First-principles data

Formula & Space group & System & Method & Result & observed \\
\hline
monoclinic CuNdS2 & P21/c & - & r2SCAN & volume 19.9 Å³ per atom & volume 19.83 Å³/atom (diffraction) \\
LaCuAl3 & P4/nmm & - & r2SCAN & formation energy -0.34 eV per atom & - \\
trigonal GaB6 & P-3m1 & - & r2SCAN & density 3.39 g/cm³; energy above competing phases 326 meV/atom; cohesive energy 5.39 eV/atom; states at Fermi level 0.11 per eV per atom & - \\
orthorhombic HfPbS3 & Pnma & (100) face & r2SCAN & surface energy 0.56 J/m² & - \\